Simulation summary

When Cu₃BiTe₄ (space group C2/m, #12) is calculated with DFT (PBEsol) (remark: without LO-TO splitting), the top optical phonon is 214 cm-1.
When CN (space group Pnnm, #58) (-0.5% biaxial strain in the (010) plane) is calculated with DFT (r2SCAN) (remark: without LO-TO splitting), the top optical phonon is 1358 cm-1. In the lab, unstrained CN (Pbca) shows a highest zone-centre phonon of 2340 cm⁻¹ (20 K, Raman spectroscopy).
When SrAlO₃ (space group Pm-3m, #221) (+3% shear strain between [110] and [001]) is calculated with DFT (r2SCAN) (remark: without LO-TO splitting), the top optical phonon is 635 cm-1.
When Rb2TaSI5 (space group I4mm) is calculated with rev-vdW-DF2 (remark: without LO-TO splitting), the top optical phonon is 468 cm-1.
We ran DFT (PBEsol) on MgSc₂InN (space group P4/mmm, #123) (remark: without LO-TO splitting) and found that its top optical phonon is 482 cm-1.
We ran DFT (r2SCAN) on Fe8Al (space group I4/mmm) (remark: without LO-TO splitting) and found that its top optical phonon is 327 cm-1.
When AgCuSn (space group P-6m2, #187) is calculated with DFT (PBEsol) (remark: without LO-TO splitting), the top optical phonon is 186 cm-1.
We ran MACE-MPA-0 (machine-learned potential) on CoPtAl₅ (space group Cm, #8) (remark: without LO-TO splitting) and found that its top optical phonon is 360 cm-1.